Calculated properties

crystal & symmetry & case & observed & method & remark & result \\
\hline
AgMo$_3$ & No. 10 & - & - & r²SCAN & - & a-axis lattice constant 2.657 Å; b lattice parameter 4.478 Å; c lattice constant 5.502 Å; D$_{calc}$ 10.28 g cm⁻³; nearest-neighbor distance averaged over all atoms 2.657 Å; angle between the a and c axes of the conventional cell 102.4 deg \\
ordered Hg$_{0.5}$Zn$_{0.5}$Se$_{0.5}$S$_{0.5}$ & No. 9 & - & - & HSE06 & - & a-axis lattice constant 8.232 Å; b lattice parameter 8.229 Å; c lattice constant 7.040 Å; D$_{calc}$ 6.433 g cm⁻³; nearest-neighbor distance averaged over all atoms 2.438 Å; angle between the a and c axes of the conventional cell 125.3 deg \\
MgMnSn & No. 129 & - & - & r²SCAN & - & a-axis lattice constant 4.308 Å; c lattice constant 6.869 Å; D$_{calc}$ 5.158 g cm⁻³; nearest-neighbor distance averaged over all atoms 2.838 Å \\
Ba2TiPbO6 & Fm-3m & - & - & r²SCAN & - & a-axis lattice constant 8.268 Å; D$_{calc}$ 7.352 g cm⁻³; nearest-neighbor distance averaged over all atoms 2.181 Å \\
IrO$_4$Pd & No. 65 & - & - & r²SCAN & - & a-axis lattice constant 6.359 Å; b lattice parameter 6.375 Å; c lattice constant 3.185 Å; D$_{calc}$ 9.327 g cm⁻³; nearest-neighbor distance averaged over all atoms 1.949 Å; mean nearest-neighbour (NN) distance of palladium for a coordination number of 6 2.020 Å \\
Cu$_3$Sn & No. 221 & - & Cu3Sn (orthorhombic Cu3Ti type, Pmmn): density 8.9 g/cm³ & PBEsol & - & a-axis lattice constant 3.814 Å; D$_{calc}$ 9.260 g cm⁻³; nearest-neighbor distance averaged over all atoms 2.697 Å; mean nearest-neighbour (NN) distance of copper for a coordination number of 12 2.697 Å \\
chalcopyrite magnesium germanium diphosphide & - & - & MgGeP2 (sphalerite, F-43m): density 2.92 g/cm³ (298 K, X-ray) & r²SCAN & - & a-axis lattice constant 5.757 Å; c lattice constant 10.62 Å; D$_{calc}$ 3.000 g cm⁻³; nearest-neighbor distance averaged over all atoms 2.382 Å; mean nearest-neighbour (NN) distance of phosphorus for a coordination number of 4 2.434 Å \\
CdCu$_2$S$_2$SiTe$_2$ & No. 5 & - & - & HSE06 & - & a-axis lattice constant 12.36 Å; b lattice parameter 5.823 Å; c lattice constant 5.809 Å; D$_{calc}$ 5.178 g cm⁻³; nearest-neighbor distance averaged over all atoms 2.348 Å; angle between the a and c axes of the conventional cell 115.8 deg \\
AlAuLa$_4$ & No. 123 & - & - & r²SCAN & - & a-axis lattice constant 3.911 Å; c lattice constant 11.58 Å; D$_{calc}$ 7.308 g cm⁻³; nearest-neighbor distance averaged over all atoms 3.260 Å; mean nearest-neighbour (NN) distance of gold for a coordination number of 8 3.254 Å \\
Hf$_2$O$_8$SiTi & No. 119 & at 3 GPa & - & r²SCAN & - & a-axis lattice constant 6.642 Å; c lattice constant 6.154 Å; D$_{calc}$ 6.861 g cm⁻³; nearest-neighbor distance averaged over all atoms 1.772 Å; minimum first-shell coordination distance d$_{min}$ of Ti 1.781 Å; longest Ti–neighbour distance in the first coordination sphere 1.781 Å \\
Mg$_3$OsSc$_2$ & No. 123 & - & - & r²SCAN & - & a-axis lattice constant 3.238 Å; c lattice constant 12.03 Å; D$_{calc}$ 4.647 g cm⁻³; nearest-neighbor distance averaged over all atoms 2.931 Å \\
cobalt diarsenide & No. 14 & - & a = 5.911, b = 5.868, c = 5.959 Å (powder, on the paper's own axes), density 7.2 g/cm³ & r²SCAN & - & a-axis lattice constant 5.886 Å; b lattice parameter 5.844 Å; c lattice constant 5.935 Å; D$_{calc}$ 7.548 g cm⁻³; nearest-neighbor distance averaged over all atoms 2.325 Å; angle between the a and c axes of the conventional cell 115.9 deg \\
orthorhombic LaInO3 & Pnma & - & a = 5.722 Å (orthorhombic perovskite, a, setting, on the paper's own axes) & r²SCAN & - & a-axis lattice constant 5.950 Å; b lattice parameter 8.250 Å; c lattice constant 5.735 Å; D$_{calc}$ 7.119 g cm⁻³; nearest-neighbor distance averaged over all atoms 2.209 Å; mean nearest-neighbour (NN) distance of lanthanum for a coordination number of 8 2.630 Å \\
ILi$_2$O$_6$Y & No. 148 & at 8 GPa & - & r²SCAN & - & a-axis lattice constant 5.028 Å; c lattice constant 14.89 Å; D$_{calc}$ 4.977 g cm⁻³; nearest-neighbor distance averaged over all atoms 1.903 Å \\
gold(II) fluoride & No. 64 & - & - & r2SCAN+D3(BJ) & - & a-axis lattice constant 5.952 Å; b lattice parameter 5.887 Å; c lattice constant 5.207 Å; D$_{calc}$ 8.554 g cm⁻³; nearest-neighbor distance averaged over all atoms 2.087 Å; mean nearest-neighbour (NN) distance of gold for a coordination number of 4 2.087 Å \\
Al$_5$PtTi & No. 123 & - & - & r²SCAN & - & a-axis lattice constant 4.157 Å; c lattice constant 6.603 Å; D$_{calc}$ 5.498 g cm⁻³; nearest-neighbor distance averaged over all atoms 2.601 Å \\
CsMgSbBr6 & P312 & at 3 GPa & - & r²SCAN & - & a-axis lattice constant 7.107 Å; c lattice constant 6.841 Å; D$_{calc}$ 4.208 g cm⁻³; nearest-neighbor distance averaged over all atoms 2.739 Å; minimum first-shell coordination distance d$_{min}$ of Sb 2.782 Å; longest Sb–neighbour distance in the first coordination sphere 2.782 Å \\
Al5AsSb4 & R3m & -2.4% biaxial strain in the (0001) plane & - & r²SCAN & - & a-axis lattice constant 4.201 Å; c lattice constant 53.37 Å; D$_{calc}$ 4.256 g cm⁻³; nearest-neighbor distance averaged over all atoms 2.578 Å; minimum first-shell coordination distance d$_{min}$ of Al 2.465 Å; longest Al–neighbour distance in the first coordination sphere 2.669 Å \\
Sc2Te3 & C2/c & at 4 GPa & Sc2Te3 (phase not stated) at ambient pressure: density 5.29 g/cm³ & r²SCAN & - & a-axis lattice constant 7.011 Å; b lattice parameter 12.13 Å; c lattice constant 6.962 Å; D$_{calc}$ 5.621 g cm⁻³; nearest-neighbor distance averaged over all atoms 2.858 Å; minimum first-shell coordination distance d$_{min}$ of Te 2.849 Å \\
Ba$_2$LaO$_6$Ru & No. 148 & +1% uniaxial strain along [0001] & - & HSE06 & not the ground state & a-axis lattice constant 6.040 Å; c lattice constant 14.78 Å; D$_{calc}$ 6.512 g cm⁻³; nearest-neighbor distance averaged over all atoms 2.153 Å; minimum first-shell coordination distance d$_{min}$ of La 2.353 Å; longest La–neighbour distance in the first coordination sphere 2.353 Å \\
BaCrF$_6$ & No. 166 & - & a = 7.328, c = 7.137 Å & r²SCAN & - & a-axis lattice constant 7.354 Å; c lattice constant 7.103 Å; D$_{calc}$ 4.542 g cm⁻³; nearest-neighbor distance averaged over all atoms 1.945 Å; minimum first-shell coordination distance d$_{min}$ of F 1.826 Å; longest F–neighbour distance in the first coordination sphere 1.826 Å \\
ZrPt2S3Se3 & P3m1 & - & - & r2SCAN+D3(BJ) & - & a-axis lattice constant 3.657 Å; c lattice constant 16.58 Å; D$_{calc}$ 7.040 g cm⁻³; nearest-neighbor distance averaged over all atoms 2.494 Å \\
ordered Mg$_{0.125}$Zn$_{0.875}$O & No. 156 & +3% biaxial strain in the (0001) plane & - & r²SCAN & - & a-axis lattice constant 6.672 Å; c lattice constant 5.024 Å; D$_{calc}$ 5.230 g cm⁻³; nearest-neighbor distance averaged over all atoms 1.992 Å; minimum first-shell coordination distance d$_{min}$ of O 1.988 Å; longest O–neighbour distance in the first coordination sphere 2.002 Å \\
Ge$_2$I$_6$Mg & No. 12 & - & - & r2SCAN+rVV10 & - & a-axis lattice constant 18.40 Å; b lattice parameter 4.198 Å; c lattice constant 8.466 Å; D$_{calc}$ 4.865 g cm⁻³; nearest-neighbor distance averaged over all atoms 2.958 Å; angle between the a and c axes of the conventional cell 103.6 deg \\